Computed values

According to PET-OMat-S (machine-learned potential), V_Sc^× in Sc2TiPt9 (space group P4/mmm, no. 123) (24-atom cell, from the pure elements) has a defect formation enthalpy ΔHf of 4.98 eV.
At the r2SCAN level, a (001)-oriented film of CoNi2 (about 10 Å thick, with Si for the outermost Ni) shows a net magnetic moment μ of 0.83 μB/atom.
According to PBEsol, Mn3CoNi4Al8 (space group I4/mmm, no. 139) has a ρ_calc of 5.877 g/cm³, an avg. NN distance rNN of 2.487 Å, a cell length a of 5.674 Å, a c lattice constant of 11.84 Å, a mean separation ⟨d⟩ between manganese and its 12 closest neighbors of 2.620 Å and a mean separation ⟨d⟩ between cobalt and its 12 closest neighbors of 2.601 Å.
At the LDA level, the (11-20) surface of Bi2Sb2Te3 (space group R-3m) (6.6 Å film) (remark: doubtful: it includes the strain energy of another functional's geometry) shows a γ_surf of 0.46 J/m^2.
According to r2SCAN, W2RuAl5 (space group P4/mmm, no. 123) has a cell length a of 3.797 Å and a c lattice constant of 8.199 Å.
According to SOGGA11, Sr2Cu7AgAs4 (space group C2/m) (close pair) has a DOS near EF (about ±0.4 eV) of 0.241 states/eV per atom.
At the r2SCAN level, a neutral Al interstitial in URuAl (space group P-62m) (27-atom cell, from the pure elements) (remark: doubtful: it includes the strain energy of another functional's geometry) shows a defect formation enthalpy ΔHf of 1.69 eV.
According to PBEsol, a (11-20) slab of SrAgCu2 (space group R3m, no. 160) (4.3 Å film) has an electron work function of 3.80 eV.
At the HSE06 level, CsAgTeCl6 (space group P312, no. 149) shows a computed minimum direct band gap of 3.737 eV.
According to HSE06, orthorhombic-I hafnium(IV) oxide has a volume of 11.1 Å³/atom. As measured, it has a volume of 11.04 Å³/atom (diffraction).
At the LDA level, Hf3AlN (space group Cmcm, no. 63) shows a volume of 15.9 Å³/atom.
According to r2SCAN, a (100) slab of SrGaAlSe4 (space group P4/nbm, no. 125) (15.3 Å film) has a γ_surf of 0.26 J/m^2.
At the SCAN+rVV10 level, beta-silver gallate (remark: doubtful: it includes the strain energy of another functional's geometry) shows a formation energy per atom of -1.35 eV atom⁻¹.
According to PET-OMAD-S (machine-learned potential), V_Pd^× (site 3 of 4) in Ca2ZrPd9 (space group P4/mmm, no. 123) (24-atom cell, from the pure elements) (remark: doubtful: the cell, or its vacuum, may be too small for this result) has a defect formation enthalpy ΔHf of 1.12 eV.
According to PBEsol+SOC, a (11-20) slab of IrCo3Ni2 (space group P3m1, no. 156) (3.8 Å film) has an electron work function of 4.71 eV.
According to PBEsol, Mg4Au3In (space group R-3m, no. 166) has a volume of 18.3 Å³/atom.